Computed values

| Crystal | Symmetry | System | Functional | Remark | Electron affinity [eV] | experiment |
|---|---|---|---|---|---|---|
| Mo5Se9Te | Cm, no. 8 | 2D slab, N = 2 layers | DFT-LDA | doubtful | 4.51 | - |
| RhSbS | P213, no. 198 | (001) facet, 12.0 Å thick layer | HSE06 hybrid DFT | - | 4.45 | - |
| CaAuP | P63/mmc, no. 194 | (11-20) facet, 6.3 Å thick layer | r2SCAN meta-GGA | - | 4.04 | - |
| AlGaN2 | P3m1 | (11-20) surface, 6.3 Å film | DFT-LDA | - | 3.86 | - |
| Ga2SeS | - | S-site N in a sheet, 1 out of 8 | HSE06 hybrid DFT | - | 5.33 | - |
| La2NiZnO6 | R-3, no. 148 | (11-20) facet, 11.0 Å thick layer | DFT (PBEsol) | - | 5.58 | - |
| Mg2Cd3STe4 | R3m, no. 160 | (11-20) facet, 8.9 Å thick layer | HSE06 hybrid DFT | - | 3.41 | - |
| AlSiP3 | Pnma, no. 62 | (100) facet, 5.9 Å thick layer | DFT (PBEsol) | doubtful: the cells may differ in a second way, such as a distortion that only some of them made, so their differences needn't come from the stated change | 4.09 | - |
| Bi2Sb2Se3Te3 | - | sheet | DFT-LDA | - | 5.23 | - |
| BiSeI (bismuth selenide iodide) | Pnma, no. 62 | (010) facet, 4.2 Å thick layer | DFT (PBEsol) | - | 4.23 | BiSeI (Pnma): electron affinity = 4.1 eV (film, UPS ionisation energy minus the measured optical gap) |
| Rb2ZrCl4Br2 | C2/m, no. 12 | (010) facet, 7.2 Å thick layer | HSEsol | - | 3.26 | - |
| Ra2CaWO6 | Fm-3m, no. 225 | (110) facet, 6.0 Å thick layer | HSE06 hybrid DFT | - | 2.15 | - |
| As (arsenic) | P-3m1, no. 164 | 2D slab, N = 4 layers | r²SCAN+D4 | - | 4.31 | - |
| Ba4SbBr5 | C2/m | (110) surface, 4.7 Å film | HSE06 hybrid DFT | - | 2.61 | - |
| Ge5Si | P21/m | (100) surface, 13.8 Å film, hydrogen-capped | HSE06 hybrid DFT | - | 3.37 | - |
| Zn2SeTe | I-42d, no. 122 | (110) facet, 6.2 Å thick layer | DFT (PBEsol) | - | 3.79 | - |
| monazite-type lead(II) selenate | - | (001) facet, 3.5 Å thick layer | r²SCAN+rVV10 | - | 3.13 | - |
| CuZrF6 (copper(II) hexafluorozirconate) | C2/m, no. 12 | (100) facet, 8.6 Å thick layer | r2SCAN meta-GGA | - | 7.66 | - |
| KFeCl4 | P21/c | (001) surface, 4.9 Å film | HSEsol | - | 4.74 | - |
| LaTlI | P-3m1, no. 164 | 2D slab, N = 2 layers | DFT-LDA | - | 3.97 | - |
| LaSbP2 | Cm | (010) surface, 15.9 Å film | PBEsol+D3(BJ) | - | 4.27 | - |
| Ge5S2Se2Te | R3m | (11-20) surface, 5.9 Å film | r2SCAN meta-GGA | - | 4.27 | - |
| Na3Ba3AsSb2 | - | thin (10-10)-oriented layer, thickness ≈ 7 Å, indices referred to the ordered cell, Sr substituted for the outermost Ba | DFT (PBEsol) | - | 3.12 | - |
| CaZrNi2Sb2 | R3m, no. 160 | (11-20) facet, 6.5 Å thick layer | DFT-LDA | - | 4.02 | - |
| Cd3Hg2Te5 | Imm2, no. 44 | (100) facet, 6.9 Å thick layer | r²SCAN+D3(BJ) | - | 3.84 | - |
| RbNa2H3 | Immm | (010) surface, 9.5 Å film | HSE06 hybrid DFT | - | 0.72 | - |
| Na2ZrCl6 | R-3 | sheet, 2 layers | r²SCAN+D3(BJ) | - | 4.26 | - |
| Rb2RhCo2S4 | Fmmm | (110) surface, 9.8 Å film | r2SCAN meta-GGA | - | 3.30 | - |
| Sb2STe2 | P2/m, no. 10 | 2D slab, N = 3 layers | HSE06+D3 | - | 4.65 | - |
| Pb4SSe3 | C2/m, no. 12 | (010) facet, 10.7 Å thick layer | HISS | - | 4.09 | - |
| CdCl2-type anhydrous magnesium chloride | - | 2D slab, N = 4 layers | PBEsol+D3 | - | 2.36 | - |
| CaBiO2Cl | P21/m | (110) surface, 10.2 Å film | r2SCAN meta-GGA | - | 2.93 | - |